When IrNb$_{2}$PtSn$_{2}$ [R3m] is calculated with r2SCAN with spin-orbit coupling, the r2SCAN mean spin splitting at E$_{F}$ is 61 meV. When trimagnesium diphosphide [P$\bar{3}$m1] is calculated with DD-r2SCANH, the E$_{g}$^dir − E$_{g}$ (DD-r2SCANH) is 0.90 eV. When RbYZnS3 [Cmcm] is calculated with r2SCAN+rVV10, the calculated direct band gap is 3.11 eV. When hydrogen chloride [P2$_{1}$3] is calculated with r2SCAN+D4, the magnetic moment is 0.00 μB/atom. When N$_{2}$TeZn$_{4}$ [R3] is calculated with r²SCAN, the theoretical density is 4.70 g/cm^3 and the cohesive energy is 2.67 eV/atom. When Al$_{2}$N$_{4}$Re [Fd$\bar{3}$m] is calculated with r²SCAN, the magnetic moment is 0.14 μB/atom. We ran r²SCAN on NaLa2TaO6 [P21/c] and found that its highest zone-centre vibrational wavenumber excluding the longitudinal-optical (LO) shift is 737 1/cm, its wavenumber of the most intense Raman band in the 700–1400 cm⁻¹ region is 733 1/cm, its Raman scattering efficiency of the strongest peak in the 700–1400 cm⁻¹ range is 62.3 10⁻⁹ per cm and steradian, its total Raman scattering efficiency in the 700–1400 cm⁻¹ range (excluding LO modes) is 64.3 10⁻⁹ per cm and steradian and its integrated intensity of the strongest Raman peak between 700 and 1400 cm⁻¹ relative to the whole spectrum is 9 %. When Bi$_{3}$KO$_{6}$ [R3] is calculated with r2SCANh, the magnetic moment is 0.00 μB/atom. When BCaLi [Pnma] is calculated with r²SCAN, the enthalpy of formation is -0.05 eV/atom. When dicesium cerium hexachloride [P$\bar{3}$m1] is calculated with r2SCAN+rVV10, the enthalpy of formation is -2.43 eV/atom. Measurements on Cs2CeCl6 (phase not stated) find a formation enthalpy of -1974.1 kJ/mol (298 K). We ran r²SCAN on Ni3Ga3Si4 [Im-3m] and found that its magnetic moment is 0.00 μB/atom. When lithium strontium germanate [I$\bar{4}$2m] is calculated with r²SCAN, the atomic volume is 11.7 Å^3/atom. When Nb8S [Amm2] is calculated with r²SCAN, the atomic volume is 17.6 Å^3/atom. We ran PBEsol on Mg$_{2}$SrZn$_{2}$ [I4/mmm] and found that its theoretical density is 3.79 g/cm^3 and its electronic DOS g(E$_{F}$) is 0.57 per eV per atom. We ran r²SCAN on RbLiPdAs2 [Cmcm] and found that its enthalpy of formation is -0.58 eV/atom. We ran PBEsol on Li$_{3}$Pd$_{2}$ [R$\bar{3}$m] and found that its square-wire resistivity ρ (w = 8 nm, T = 300 K) is 7.2 uOhm cm. We ran r²SCAN on Ni$_{2}$S$_{2}$Tl [I4/mmm] and found that its atomic volume is 18.3 Å^3/atom. In the lab, it shows a volume of 18.36 Å³/atom (diffraction). We ran r²SCAN on sodium monosulfide [P4/nmm] and found that its calculated band gap E$_{g}$ is 2.80 eV. We ran HSE06 on Mg(BH4)2 [I-4m2] and found that its calculated band gap E$_{g}$ is 7.73 eV. When HgSe$_{3}$Si [I$\bar{4}$2d] is calculated with r2SCAN+rVV10, the theoretical density is 5.83 g/cm^3, the energy relative to the most stable decomposition products is 31 meV/atom and the cohesive energy is 3.11 eV/atom. When YMgCd2 [Fm-3m] is calculated with PBEsol, the atomic volume is 22.3 Å^3/atom. When HfIrSi [P-62m] is calculated with a learned potential, harmonic, on a structure that the potential relaxed and DFT didn't, the lowest Γ-point optical phonon frequency from a machine-learned potential (negative if imaginary) is 62 1/cm, the highest Γ-point phonon frequency without LO-TO splitting (machine-learning potential) is 404 1/cm, the lowest vibrational wavenumber among modes that double the unit cell (machine-learned force field, negative when imaginary) is 52 1/cm, the frequency of the most unstable phonon mode with a machine-learned interatomic potential (negative, or 0 if all modes are stable) is 0 1/cm, the maximum phonon frequency (machine-learning potential) is 422 1/cm and the mean phonon frequency ⟨ω⟩ (MLIP) is 204 1/cm. When HgCdTe2 [Ibam] is calculated with r2SCAN+rVV10, the enthalpy of formation is -0.30 eV/atom. When Li$_{2}$NaP$_{3}$Zn$_{3}$ [Imm2] is calculated with r2SCAN+rVV10 (remark: without LO-TO splitting), the maximum zone-center phonon frequency (no LO-TO splitting) is 391 1/cm. When AsSbSiZn [I2$_{1}$2$_{1}$2$_{1}$] is calculated with r2SCAN+rVV10, the theoretical density is 5.02 g/cm^3, the energy relative to the most stable decomposition products is 553 meV/atom, the cohesive energy is 2.69 eV/atom and the electronic DOS g(E$_{F}$) is 0.51 per eV per atom. We ran r2SCAN, of the electrons alone, at long wavelengths on Ag$_{2}$F$_{4}$Zn [I4/mmm] and found that its optical refractive index is 1.729 and its linear birefringence is 0.017. We ran r²SCAN on dimagnesium titanate [Cmmm] and found that its magnetic moment is 0.00 μB/atom. We ran r²SCAN on NaPZn [P4/nmm] and found that its enthalpy of formation is -0.53 eV/atom. When GaO$_{6}$SbSn [P312] is calculated with DD-r2SCANH with spin-orbit coupling, the calculated band gap E$_{g}$ is 4.18 eV. When Ca$_{2}$GaPd$_{2}$ [C2/c] is calculated with r²SCAN, the enthalpy of formation is -0.80 eV/atom. We ran r2SCAN with spin-orbit coupling on CuTe$_{3}$ThTl [Cmcm] and found that its bandgap computed using r2SCAN with SOC is 1.29 eV. We ran Boltzmann equation in r2SCAN on tetragonal lanthanum orthovanadate (temperature: 300, grain: 20) and found that its mean κ$_{lat}$ at T = 300 K obtained by solving the phonon Boltzmann equation with r2SCAN force constants is 8.10 W/(m·K), its smallest principal value of the lattice thermal conductivity tensor at 300 K from the Boltzmann transport equation with r²SCAN is 7.16 W/(m·K), its κ$_{L}$ anisotropy (max/min) at 300 K from the r²SCAN phonon BTE is 1.39, its r2SCAN BTE mode-averaged phonon linewidth normalized by frequency at 300 K is 1.8 %, its proportion of κ$_{L}$ due to wave-like phonon tunnelling at 300 K (Boltzmann equation, r2SCAN) is 4 % and its lattice contribution to the thermal conductivity κ$_{lat}$ (300 K, 20 nm grains, r2SCAN) is 3.4 W/(m·K).